Comparing methods with experiment: lattice constant c

HgS (P3221): measured: 9.546 Å (α (cinnabar), X-ray diffraction); 9.54 Å (cinnabar) | calculated: DFT-PBE 9.763 Å
BaMgC2O6 (R-3c): measured: 33.581 Å (single crystal, 293 K, single-crystal X-ray diffraction) | calculated: DFT-PBE 34.37 Å
MgYTl (P-62m): measured: 4.598 Å (diffraction) | calculated: DFT-PBE 4.672 Å; DFT-r2SCAN 4.63 Å
Ni2SbTe2 (P63/mmc): measured: 15.682 Å (diffraction); 15.634 Å (diffraction) | calculated: rev-vdW-DF2 15.68 Å; DFT-PBE 16.03 Å
KIr4O8 (I4/m): measured: 3.15 Å (110 K, diffraction) | calculated: DFT-PBE 3.213 Å
α″-Fe8N: measured: 6.29 Å; 6.31 Å; 6.292 Å (α'', tetragonal, constrained precipitates in α-Fe matrix); 6.288 Å (α'') | calculated: DFT-PBEsol 6.142 Å
HoH3O3 (P63/m): measured: 3.53 Å (hexagonal); 3.553 Å; 3.545 Å (hexagonal) | calculated: DFT-PBEsol 3.48 Å
Na3WO4Cl (P4/nmm): measured: 5.36 Å (293 K, diffraction) | calculated: DFT (LDA) 5.195 Å; DFT-PBEsol 5.321 Å; DFT-r2SCAN 5.31 Å